DFT results

According to PBE, Ga5P2As3 (space group #160) (-4.5% biaxial strain in the (0001) plane, other dimensions held) has a calculated smallest direct gap of 0.873 eV. Experiment gives unstrained GaAs0.6P0.4 (alloy, F-43m) a band gap of 1.91 eV (300 K).
According to PBE0, titanium(IV) oxide (space group #154) (+1.6% biaxial strain in the (0001) plane) has a calculated smallest direct gap of 5.861 eV. Measurements on unstrained TiO2 (anatase, I41/amd) find a smallest direct gap of 3.5 eV.